Computed values

orthorhombic BaS2Te in Imm2
functional: r²SCAN and r²SCAN+rVV10
static dielectric constant: 9.0

trigonal F7LaSr2 in P3m1
functional: r²SCAN
static dielectric constant: 11.4

tetragonal BaBi2OSr3 in I4mm
functional: r²SCAN and r²SCAN+rVV10
static dielectric constant: 17.7

CaHfIrO6 in P-31c
functional: r²SCAN and HSE06
static dielectric constant: 19.9

Ca6RuN5 in Cmcm
functional: r²SCAN and HSE06
static dielectric constant: 15.0

cubic Au3Bi4Y3 in I-43d
functional: r²SCAN and r²SCAN+rVV10
static dielectric constant: 37.7

post-aragonite barium carbonate
functional: r²SCAN
static dielectric constant: 12.4
experiment: BaCO3 (Pnma): static permittivity = 8.53 (powder, 291 K, dielectric measurement at 200 kHz)

orthorhombic Al2F2GeO4 in Pnma
functional: r²SCAN
static dielectric constant: 6.8

rhombohedral Al3CoO6 in R3
functional: r²SCAN+U
static dielectric constant: 9.6

tetragonal As2BaGe in I-42d
functional: r²SCAN and r²SCAN+rVV10
static dielectric constant: 18.2

BaGd2PdO5 in P4/mbm
functional: r²SCAN and HSE06
static dielectric constant: 24.6

Rb2ZnH4 in Pnma
functional: r²SCAN
static dielectric constant: 6.9